First-principles data

- Mg₂HgSe₂Te (space group No. 36): LDA atomic volume 28.8 Å³ per atom
- Ag₉Cu (space group No. 83): HSE06 calculated band gap Eg 0.00 eV
- Au₃Cu₂ (space group No. 139), Fe incorporated on the Cu sublattice, sublattice concentration 1/10: r²SCAN+rVV10 density of states N(E) averaged over approximately EF ± 0.4 eV 0.347 states/eV per atom, spin polarisation near the Fermi level -23.41 %, total magnetization of the cell 3.34 μB, largest local spin magnetic moment μ_spin 3.316 μB
- Ta7Nb5Cr4 (space group P-43m): r²SCAN atomic volume 16.3 Å³ per atom
- NiPt₃O₈ (space group No. 164): r²SCAN+rVV10 ΔEf -0.68 eV per atom
- orthorhombic CuGeO3 (space group Pmma), Te substituting for Ge, 1 in 6: r²SCAN+rVV10 (remark: not the ground state) calculated width of the largest electronic gap close to EF 0.744 eV, calculated HOMO-LUMO gap 0.744 eV; vs expt.: undoped CuGeO3 (orthorhombic chain germanate, Pmma): band gap 3.5 eV (optical absorption)
- Ta₂WMo (space group No. 99): r²SCAN density of states N(E) averaged over approximately EF ± 0.2 eV 0.593 states/eV per atom, ⟨vF⟩ 7.155 10⁵ m/s
- CsCl-type RuAl, Mo incorporated on the Ru sublattice, sublattice concentration 1/16: r²SCAN density of states N(E) averaged over approximately EF ± 0.4 eV 0.604 states/eV per atom
- NbW3Se6Te2 (space group P3m1), As substituting for Te (site 1 of 2), 1 in 6: r²SCAN+rVV10 unit-cell parameter a 3.394 Å, cell parameter along the c axis 26.40 Å, mean dopant-site bond length (CN = 3) 2.545 Å, relative change in volume per atom -0.949 %
- Mg₁₀NiRh₇Bi₂ (space group No. 139), long dopant–dopant distance: r²SCAN+SOC (remark: doubtful: it includes the strain energy of another functional's geometry) pair binding energy (negative = bound) 0.019 eV
- HfTiS₂Se₂ (space group No. 10): r²SCAN+D3(BJ) atomic volume 22.1 Å³ per atom
- rhombohedral BiAlO₃: DSH calculated width of the largest electronic gap close to EF 4.487 eV, calculated HOMO-LUMO gap 4.487 eV
- wurtzite-stannite Cu₂CdSiSe₄, Te incorporated on the Cu sublattice, sublattice concentration 1/8: DD-RSH-CAM calculated width of the largest electronic gap close to EF 1.125 eV, calculated HOMO-LUMO gap 1.125 eV, total magnetization of the cell 1 μB, largest local spin magnetic moment μ_spin 0.318 μB
- In3Se4 (space group C2/m), (010) surface, 9.9 Å film: HSE06 (remark: doubtful: it includes the strain energy of another functional's geometry) E_surf 0.19 J m⁻²
- Sr₃Au₂Zn₂As₄ (space group No. 12): PBEsol calculated band gap Eg 0.00 eV
- LaY₃Si₄ (space group No. 38): PBEsol B0 86 GPa
- α-As2Te3 (space group C2/m), Lu substituting for Te (site 3 of 3), 1 in 18: LDA (remark: doubtful: it includes the strain energy of another functional's geometry) energy of substitution -1.26 eV
- MgZnO₂ (space group No. 141), (001) slab, thickness t = 8.5 Å: HSEsol calculated minimum direct band gap 4.342 eV; vs expt.: MgZnO2 (alloy, P63mc): band gap 4.5 eV (film)
- NaBa₃TaO₆ (space group No. 167), Hf incorporated on the Ta sublattice, sublattice concentration 1/4: PBEsol energy of substitution 1.49 eV
- Fr₂NaAsBr₆ (space group No. 225): PET-MAD-S 1.6+D3(BJ) (machine-learned potential) ΔEf -1.60 eV per atom
- Sn₂GeSiO₈ (space group No. 44): MS-PBEl (remark: doubtful: it includes the strain energy of another functional's geometry) ΔEf -1.74 eV per atom
- Mg₂ZnNiO₄ (space group No. 65): rigid-ion Morse (force field) (remark: not the ground state) polycrystalline shear modulus in the Voigt-Reuss-Hill approximation 107.1 GPa, Young's modulus (Voigt–Reuss–Hill average) 267.9 GPa, max. Γ phonon freq. (computed cell) 713.8 cm-1, alloy formation enthalpy from the Cmmm parent compounds Mg₃NiO₄ and Zn₃NiO₄ 1.993 meV/atom, ν_VRH 0.251, polycrystalline P-wave velocity 7.815 km s⁻¹
- MgY₃Pd₂CuAl₂ (space group No. 38), (010) slab, thickness t = 12.3 Å: r²SCAN+rVV10 electron work function 3.01 eV
- ScMn₃Ni₈ (space group No. 156), Mo incorporated on the Mn sublattice (next to 3 Mn, 12 Ni and 1 Sc), sublattice concentration 1/9: PBEsol+DMFT largest paramagnetic-state d-shell local moment at long times 3.753 μB, largest unscreened (instantaneous) d-shell local moment 3.871 μB